hybrid DFT (HSE06) gives SrAl$_2$O$_4$ (strontium aluminum oxide) in C2, monoclinic a computed bandgap energy of 5.97 eV. Experiment gives SrAl2O4 (P21) a band gap of 6.5 eV. hybrid DFT (HSE06) predicts that Ba$_2$MgO$_3$ (barium magnesium oxide) in C2/c, monoclinic has a computed bandgap energy of 5.10 eV. r2SCANh predicts that calcite LuBO$_3$ in R$\bar{3}$c, rhombohedral has a computed bandgap energy of 6.72 eV. r2SCAN+rVV10 predicts that AgAsS$_2$ in R$\bar{3}$, rhombohedral has a computed bandgap energy of 1.50 eV. Measurements on AgAsS2 (phase not stated) find a band gap of 2.11 eV (295 K, indirect, polarization parallel to crystal axis, indirect absorption edge).